Calculated properties

TiPtSi [F-43m], pressurized to 8 GPa; PET-OMAD-S (machine-learned potential); directionally averaged lattice thermal conductivity κ_L at 300 K 37.76 W m⁻¹ K⁻¹; isotopically pure lattice thermal conductivity κ_pure at 300 K, averaged over x, y and z 39.75 W m⁻¹ K⁻¹
wurtzite CdTe [P63mc]; Stillinger-Weber (force field); average volume per atom 34 Å3/atom; vs measured: CdTe (F-43m): volume 34.01 Å³/atom (diffraction)